Computed values

Q: What does PBE0 give for gallium substituting for copper in copper indium telluride CuInTe<sub>2</sub> (space group No. 122) (1 in 8)?
A: The theoretical widest gap near the Fermi level is 0.420 eV and the largest spin moment on one atom is 0.000 μB.
Measurements on undoped CuInTe2 (I-42d) find a band gap of 0.96 eV.